parakeldyshite (Na2ZrSi2O7) (P-1): theory against experiment

Density. Calculations give 3.4 g/cm³ with r²SCAN. Measurements give 3.39 g/cm³ (parakeldyshite, measured specific gravity) and 3.4 g/cm³ (parakeldyshite, synthetic, calculated from X-ray cell).

Volume. Calculations give 12.43 Å³/atom with r²SCAN and 12.5 Å³/atom with the RPA on the volume (on PBEsol's orbitals). Measurements give 12.61 Å³/atom (diffraction).

Formation energy. Calculations give -3.004 eV/atom with r²SCAN. Experiment gives -865.93 kcal/mol, or -3.1292 eV/atom (formation enthalpy, 298 K).